monoclinic ordered In0.5Ga0.5N (space group Cm), +1.5% [010] uniaxial strain | DFT-LDA | calculated band gap 0.44 eV; vs observed: In0.5Ga0.5N (alloy, wurtzite, P63mc): band gap = 1.75 eV (film, 295 K, optical absorption)
orthorhombic ordered Sn0.5Ge0.5 (space group Imm2), -1% [010] uniaxial strain | DFT (r2SCAN) | longest distance from Ge to its first shell of neighbours 2.651 Å | mean transverse strain 0.229 %